Calculated properties

compound; space group; system; theory; remark; result; lab value
Al2BAs3; P3m1, no. 156; neutral As on the Al site (site 1 of 2), 24 atoms per supercell; PBEsol; -; "mean outward shift of the defect site's first shell of neighbours 0.143 Å; largest shift of a host atom 0.303 Å"; -
Al5PAs2Sb2; Cm, no. 8; neutral Sb on the Al site (next to 3 As and 1 Sb), 30 atoms per supercell; PBEsol; -; "computed widest gap near the Fermi level 0.270 eV; computed gap between filled and empty levels 0.180 eV"; -
Nb2Mo3(110) surface; I4/mmm, no. 139; 6.7 Å thick; PBEsol; -; density of states within about 0.2 eV of the Fermi level 1.089 states/eV per atom; -
PtHg2; P4/mmm, no. 123; Co substitutional on Pt, 1/8 substitution; r2SCAN; -; "lattice constant a 4.749 Å; lattice constant c 2.970 Å; mean distance from the doped site to its 10 nearest neighbours 2.793 Å; change in volume per atom -1.128 %"; -
MgTaN2(110) surface; P4/mmm, no. 123; 4.4 Å thick; PBEsol; -; surface energy 1.3 J/m²; -
elpasolite Rb2NaCoF6; -; -; r2SCAN; -; net moment 0.4 μB per atom; -
NiRu3Si8; Pm-3m, no. 221; -; PBEsol; -; energy of mixing from NiSi2 and RuSi2 in the Fm-3m structure -38.69 meV/atom; -
Ni3FePd5Co3; P31m, no. 157; -; PBE; -; computed band gap 0.0 eV; -
Ge3C2S2; P3, no. 143; neutral Ge monovacancy (3-fold site), 28-atom simulation cell, with respect to the elemental phases; r2SCAN+D3(BJ); doubtful: it includes the strain energy of another functional's geometry; defect formation energy 1.8 eV; -
ordered TiSe0.5S0.5(11-20) surface; P-6m2, no. 187; 11.5 Å thick; vdW-DF-cx; -; density of states within about 0.2 eV of the Fermi level 0.761 states/eV per atom; -
InAl2N3; Cmc21, no. 36; -; MACE-MPA-0 (machine-learned potential); -; elastic Debye temperature 604.0 K; -
ordered Ge0.5Si0.5O2(100) surface; Cmmm, no. 65; 6.1 Å thick; LDA; doubtful: it includes the strain energy of another functional's geometry; surface energy 1.4 J/m²; -
CoNiSi4; R-3m; -; r2SCAN; -; energy of formation -0.4 eV per atom; -
HfPdSi(010) surface; Pnma, no. 62; 5.8 Å thick; PBEsol; -; surface energy 2.5 J/m²; -
ordered Hf0.5Ti0.5O2; P2/c, no. 13; -; PET-OMAD-S+D3(BJ) (machine-learned potential); doubtful: it relaxed to a cell whose proportions differ from the given one's by over 8%; volume 10 Å³ per atom; -
Zr2GeSiO8; P-4m2, no. 115; Sb substitutional on Zr, 1/4 substitution; PBEsol; -; "lattice constant c 7.957 Å; mean distance from the doped site to its 4 nearest neighbours 1.962 Å; change in volume per atom -4.215 %"; -
anatase TiO2(110) surface; I41/amd, no. 141; 4.0 Å thick; LDA; -; ionization potential 6.3 eV; TiO2 (anatase, I41/amd): ionisation energy = 7.3 eV (valence band maximum relative to vacuum)
antiferrodistortive SrTiO3; -; Sc substitutional on Ti, 1/8 substitution; PBEsol; -; substitution energy 1.8 eV; -
orthorhombic PtSi(100) surface; -; 8.4 Å thick; PBE; doubtful: it includes the strain energy of another functional's geometry; surface energy 1.6 J/m²; -
ordered PbS0.5Se0.5(11-20) surface; R-3m, no. 166; 6.5 Å thick; PBEsol; -; computed band gap 0.0 eV; bulk PbS0.5Se0.5 (alloy, Fm-3m): band gap = 0.33 eV (300 K)
WO2; R3m, no. 160; 2D sheet, 1 ML; PBE; -; ionization potential 6.7 eV; -
W3MoO12; P4; Ta substituting for W (site 1 of 3), 1 in 6; PBEsol; -; substitution energy -0.3 eV; -
HfNbTa6Si8; Amm2; -; PBE; -; energy of formation -0.3 eV per atom; -
ordered Sc0.5In0.5N(11-20) surface; R-3m, no. 166; 4.9 Å thick; PET-OMat-S (machine-learned potential); -; surface energy 2.0 J/m²; -
half-Heusler ZrCoBi; -; neutral Bi on the Zr site, 48 atoms per supercell; RPBE; doubtful: the moment doesn't fit the electron count, so bands are partly filled on this k-mesh; "net spin moment of the cell 0.525 μB; largest spin moment on one atom 0.119 μB"; -
Sr2HfTiO6; I4/m, no. 87; -; PBEsol; -; "density 6.551 g/cm³; mean distance to the nearest neighbour 2.098 Å; lattice constant a 5.601 Å; lattice constant c 8.042 Å; mean distance from Ti to its 6 nearest neighbours 1.961 Å; mean distance from Hf to its 6 nearest neighbours 2.058 Å"; -
Ti3Se4; P63/m, no. 176; neutral Se monovacancy (6-fold site), 28 atoms per supercell; PBE; -; density of states within about 0.4 eV of the Fermi level 0.674 states/eV per atom; -
Sr2HfSnO6; I4/m, no. 87; -; PBEsol; without LO-TO splitting; top optical phonon 794 cm⁻¹; -
rutile GeO2; P42/mnm; (101) surface, 9.7 Å film; PBEsol+D3(BJ); -; ionization potential 7.3 eV; -
InP(10-10) surface; P63/mmc, no. 194; 10.1 Å thick; PET-OMat-S (machine-learned potential); -; surface energy 0.5 J/m²; InP (F-43m): surface energy = 0.86 J/m² (single crystal, (110) face, indentation bend fracture)
In4GaP5; R3m; -; PBEsol; -; bulk modulus 69 GPa; -
ordered Sn0.25Si0.75O2; Immm, no. 71; Ge substitutional on Si (6-fold site), 1/12 substitution; HSE06@PBE; -; "computed widest gap near the Fermi level 4.887 eV; computed gap between filled and empty levels 4.887 eV"; -